DFT results

According to r2SCAN meta-GGA, SrHgCd (No. 194) has a volume of 28.9 Å³/atom.

According to r2SCAN meta-GGA, WCo$_{2}$ZnAl$_{4}$ (No. 139) has a bulk modulus of 175 GPa.

At the r2SCAN+U level, SrNiO$_{2}$ (No. 63) shows a density of 5.36 g/cm³ and an energy above competing phases of 128 meV/atom.

At the r2SCAN+U level, Cr$_{3}$V$_{2}$O$_{10}$ (No. 136) shows a calculated band gap of 0.00 eV.

At the r2SCAN meta-GGA level, CsCuFe$_{2}$S$_{4}$ (No. 5) shows a net magnetic moment of 0.00 μB/atom.

According to HSE06 hybrid DFT, Si (No. 178) has a calculated least direct gap of 2.45 eV. Experimentally, Si (phase not stated) has a smallest direct gap of 3.4 eV (4.2 K, at Γ point).

At the r2SCAN+rVV10 level, CoO$_{2}$ (No. 87) shows a largest atomic moment of 0.65 μB, a magnetisation of 0.00 T and a lead of parallel spins over the best other order of -3 meV per magnetic atom.

At the r2SCAN meta-GGA level, NbReO$_{6}$ (No. 11) shows a formation energy of -2.19 eV/atom.

According to r2SCAN meta-GGA, Cs$_{4}$Pb$_{5}$ (No. 4) has a calculated band gap of 0.83 eV.

At the HSE06 hybrid DFT level, RbNaNiAs$_{2}$ (No. 63) shows a calculated least direct gap of 1.52 eV.

At the r2SCAN meta-GGA level, BaCd$_{2}$Sb$_{2}$ (No. 164) shows a density of 6.14 g/cm³, an energy above competing phases of -64 meV/atom and a cohesive energy of 2.55 eV/atom.

At the DFT (PBE) level, Mg$_{2}$RuH$_{4}$ (No. 63) shows a density of 3.59 g/cm³, an energy above competing phases of -32 meV/atom and a cohesive energy of 3.02 eV/atom.

At the r2SCAN meta-GGA level, Na3ZrCl6F (P63mc) shows a density of 2.58 g/cm³ and a cohesive energy of 3.85 eV/atom.

According to DFT (PBE), ZrNiB2 (Pnma) has a density of 6.77 g/cm³, an energy above competing phases of 75 meV/atom, a cohesive energy of 6.60 eV/atom and a states at Fermi level of 0.49 per eV per atom.

According to DFT (PBE), LaAu$_{2}$Al$_{3}$ (No. 191) has a net magnetic moment of 0.00 μB/atom.

According to r2SCAN+U+rVV10, CdMnI$_{4}$ (No. 12) has a formation energy of -0.78 eV/atom.

According to r2SCAN+rVV10, Cs$_{3}$Ru$_{4}$P$_{5}$ (No. 12) has a net magnetic moment of 0.00 μB/atom.

At the DFT (PBE) level, Sc$_{2}$B$_{3}$C$_{7}$ (No. 6) shows a density of 3.08 g/cm³, an energy above competing phases of 113 meV/atom, a cohesive energy of 7.08 eV/atom and a states at Fermi level of 0.19 per eV per atom.

According to r2SCAN+rVV10, Co2O2(OH)2·H2O (P1) (no spin) has a formation energy of -1.16 eV/atom.

At the r2SCAN meta-GGA level, PaOF3 (R-3c) shows a volume of 12.7 Å³/atom.

According to r2SCAN meta-GGA, Rb$_{2}$MgHfO$_{4}$ (No. 13) has a net magnetic moment of 0.00 μB/atom.

At the r2SCAN meta-GGA level, MnFeNi$_{2}$ (No. 123) shows a largest atomic moment of 3.64 μB, a magnetisation of 2.04 T, a size of the spin polarisation at Fermi level of 64 % and a lead of parallel spins over the best other order of 11 meV per magnetic atom.

At the r2SCAN meta-GGA level, Na$_{3}$IrH$_{4}$ (No. 139) shows a net magnetic moment of 0.00 μB/atom.

According to HSE06 hybrid DFT, Cs$_{2}$As$_{3}$ (No. 167) has a calculated least direct gap of 1.21 eV.

At the r2SCAN meta-GGA level, NbMn$_{2}$Co$_{4}$Al (No. 123) shows a formation energy of -0.30 eV/atom.

At the HSE06 hybrid DFT level, LiLuSiSe$_{4}$ (No. 31) shows a calculated band gap of 1.84 eV.

According to r2SCAN+rVV10, Ca$_{2}$SbI (No. 166) has a net magnetic moment of 0.00 μB/atom.

At the DFT (PBE) level, Er3V2B10 (P6/mmm) shows a bulk modulus of 208 GPa.

At the r2SCAN meta-GGA level, Th$_{3}$NbSn$_{4}$Ge (No. 162) shows a density of 9.51 g/cm³, an energy above competing phases of 68 meV/atom, a cohesive energy of 5.13 eV/atom and a states at Fermi level of 0.50 per eV per atom.

According to PET-OMAD, TaBO$_{4}$ (No. 141) has a rise of pressure for each kelvin at fixed volume and 300 K by a learned potential of 2.57 MPa/K.

According to r2SCAN+U, Sr2BiFeO6 (C2/m) has a volume of 13.2 Å³/atom.

According to r2SCAN+U, Sr$_{2}$Co$_{2}$O$_{5}$ (No. 47) has a largest atomic moment of 2.75 μB and a magnetisation of 0.00 T. As measured, SrCoO2.5 (Ima2) has an ordered moment of 3.12 μB (for Co, give or take 0.13, the larger of two, on the octahedral site, at 10 K, by neutron diffraction, on a powder).